DFT results

compound  space group  case  measured  method  remark  result
rhombohedral Cd₃Hg₂Te₅  R3m  -  -  DFT (PBEsol)  -  volume 34.4 Å³ per atom
alpha-V2O5  Pmmn  +0.75% shear strain between [010] and [001]  unstrained V2O5 (orthorhombic layered (Pmmn)): optical gap 2.24 eV (optical transmission)  DFT (r2SCAN)  -  theoretical band gap 2.03 eV
monoclinic Sc₄Au₄TeSe₇  Pm  on the lattice of Au4In4TeSe7  -  hybrid DFT (HSE06)  doubtful: a control may not isolate what it is meant to, or may not be quite as described  theoretical band gap 1.84 eV
CoCu2In3  P-3m1  -  -  PET-OMat-S (machine-learned potential)  -  lowest optical phonon at the zone centre (negative if imaginary) 64.14 cm⁻¹
WNi3  P21/m  -  -  OFR2  -  theoretical band gap 0.00 eV
triclinic C₁₇H₁₀N₅O₈Se₄  P1̄  -  -  HSE06+D3(BJ)  -  theoretical smallest direct gap 1.091 eV
cubic Pu₄SeS₃  Pm3̄m  +2.4% biaxial strain in the (001) plane, other dimensions held  -  hybrid DFT (HSE06)  -  density of states within about 0.2 eV of the Fermi level 0.359 states/eV per atom; spin polarisation near the Fermi level 59.74 %; largest spin moment on one atom 5.160 μB
orthorhombic NiPd₃Ti₂Ge₃  Amm2  -2.25% biaxial strain in the (001) plane  -  SCAN  -  density of states within about 0.2 eV of the Fermi level 0.849 states/eV per atom